BaIrF6 (R-3): calculated and measured properties

Volume
- calculated, hybrid DFT (HSE06): 14.99 Å³/atom
- calculated, DFT (r2SCAN): 14.31 Å³/atom
- expt.: 14.38 Å³/atom (293 K, diffraction)